Calculated properties

We ran rev-vdW-DF2 on a 2D sheet of SnGeS2Se2 (Cm) (4 layers thick) (remark: doubtful) and found that its conduction band minimum below the vacuum level is 5.61 eV. When the (100) surface of SrScPt2Zn (I-4m2) (6.3 Å film) is calculated with r²SCAN, the density of states within about 0.2 eV of the Fermi energy is 0.452 states/eV per atom. When TlNdSe2 (R-3m) is calculated with r²SCAN (remark: not the ground state), the maximum local spin moment is 2.724 μB. When an arsenic-for-phosphorus substitution (8-fold site) in Rh4Y2MgP3 (C222) (1 of 9 replaced) is calculated with PBEsol (remark: doubtful: it relaxed to a cell whose proportions differ from the given one's by over 8%), the substitution energy E_sub is 0.14 eV. When NiPd5(10-10) (R32) (5.4 Å thin film) is calculated with HSE06, the density of states within about 0.2 eV of the Fermi energy is 0.413 states/eV per atom, the near-E_F spin polarization is -58.71 % and the maximum local spin moment is 1.607 μB. When a neutral vanadium antisite on the manganese site in Al2Ir2Mn2VTa (P-4m2) (32-atom simulation cell) is calculated with SCAN+rVV10, the density of states within about 0.4 eV of the Fermi energy is 0.174 states/eV per atom, the near-E_F spin polarization is -56.01 %, the net spin magnetic moment per cell is 2.095 μB and the maximum local spin moment is 1.769 μB. We ran HSE06 on a cesium-for-potassium substitution (site 1 of 2) in KSe (dipotassium diselenide) (P-62m) (1 of 18 replaced) and found that its calculated largest energy gap near the Fermi level is 1.712 eV and its calculated highest occupied to lowest unoccupied eigenvalue gap is 1.712 eV. When Ga2InAs3(110) (C222_1) (11.0 Å thin film) is calculated with HSE06, the calculated bandgap energy is 1.39 eV. When the (001) surface of Ag4SiO4 (P42/n) (7.0 Å film) is calculated with vdW-DF3-opt2, the valence band maximum below the vacuum level is 6.46 eV. When HfTi2B4 (Immm) is calculated with LDA, the density of states within about 0.4 eV of the Fermi energy is 0.386 states/eV per atom. When In2Eu (Imma) is calculated with PET-OMat-S (machine-learned potential), the E_f is -0.49 eV atom⁻¹. We ran LDA on a neutral gallium vacancy defect (site 6 of 7) in Ga7InP5As3 (Pm) (32 atoms per supercell, pure elements as reference) (remark: doubtful: it includes the strain energy of another functional's geometry) and found that its E_f is 4.14 eV. We ran r²SCAN on Ca substituting for Mg (site 2 of 2) in Mg4ScSe5 (I4/mmm) (1 in 20) and found that its lattice constant a is 3.869 Å, its cell parameter along the c axis is 27.69 Å, its average distance from the dopant site to its 6 nearest neighbors is 2.861 Å and its atomic volume change ΔΩ/Ω_0 is 0.804 %. We ran r²SCAN on a neutral iron vacancy defect in Fe4MnW (F-43m) (24-atom simulation cell) and found that its mean outward displacement of first-shell atoms from the defect site is -0.166 Å and its max. displacement of host atoms is 0.217 Å. We ran r²SCAN on the (100) surface of WRu3 (I4/mmm) (9.5 Å film) and found that its γ_surf is 3.29 J m-2. We ran PBEsol on CoSrTeO5(110) (C2/c) (10.4 Å thin film) and found that its density of states within about 0.2 eV of the Fermi energy is 0.275 states/eV per atom, its near-E_F spin polarization is -98.46 % and its maximum local spin moment is 2.406 μB. When ZnAgCr4S8 (F-43m) is calculated with PBEsol, the E_f is -0.67 eV atom⁻¹. We ran PET-OMat-S (machine-learned potential) on a zinc-for-ruthenium substitution in RuB2 (ruthenium diboride) (Pmmn) (1 of 8 replaced) and found that its substitution energy E_sub is 3.30 eV. When Al2SrH2(11-20) (P-3m1) (6.8 Å thin film) is calculated with HSE06, the calculated bandgap energy is 0.00 eV. When a vanadium-for-molybdenum substitution (next to 2 Mo and 6 Ta) in Mo5Ta3 (P4/mmm) (1 of 20 replaced) is calculated with r²SCAN, the density of states within about 0.4 eV of the Fermi energy is 0.597 states/eV per atom. We ran PBEsol+SOC on the (100) surface of CeNi2P2 (I4/mmm) (3.9 Å film) and found that its γ_surf is 1.73 J m-2. As measured, InVO4 (Cmcm) has a volume of 13.53 Å³/atom (diffraction). When wolframite-type indium vanadate is calculated with HSE06, the volume per atom is 10.9 Å³/atom. We ran HSE06 on CrRbC2O6 (R-3) and found that its calculated largest energy gap near the Fermi level is 4.697 eV, its calculated highest occupied to lowest unoccupied eigenvalue gap is 4.697 eV and its maximum local spin moment is 2.627 μB. When S substituting for Br in Cs2OsCl5Br (I4mm) (1 in 4) is calculated with PBEsol, the density of states within about 0.4 eV of the Fermi energy is 0.454 states/eV per atom, the near-E_F spin polarization is -59.61 %, the net spin magnetic moment per cell is 8.8 μB and the maximum local spin moment is 1.257 μB. We ran HSE06 on the (110) surface of Gd2AgZn (P4/mmm) (5.1 Å film) and found that its magnetic moment per atom is 4.09 μ_B/atom. We ran r²SCAN+D3(BJ) on Sr2P (Fd-3m) and found that its volume per atom is 41.3 Å³/atom. We ran rVV10 on Bi substituting for Te (next to 1 V and 2 Zr) in Zr3VTe8 (R-3m) (1 in 16) and found that its density of states within about 0.4 eV of the Fermi energy is 0.555 states/eV per atom, its near-E_F spin polarization is 30.89 %, its net spin magnetic moment per cell is 2.72 μB and its maximum local spin moment is 1.686 μB. When YIr4Ge6 (I-42m) is calculated with PET-OMat-S (machine-learned potential), the min. optical phonon freq. at Γ (imag. as negative) is 75.54 cm^-1. We ran r²SCAN+rVV10 on a neutral vanadium antisite on the manganese site in MnW3V4 (P4/mmm) (32-atom simulation cell) and found that its density of states within about 0.4 eV of the Fermi energy is 0.759 states/eV per atom. When the (010) surface of Ta2Rh3 (Fdd2) (13.1 Å film) is calculated with HSE12s, the vacuum work function is 4.45 eV. We ran WC on AlGaInP3(010) (Cc) (11.9 Å thin film) and found that its valence band maximum below the vacuum level is 5.17 eV. We ran HSE06 on SnCaSr (F-43m) and found that its lattice constant a is 7.781 Å, its density is 3.474 g cm⁻³, its mean nearest-neighbour distance is 3.369 Å and its minimum interatomic distance is 3.369 Å.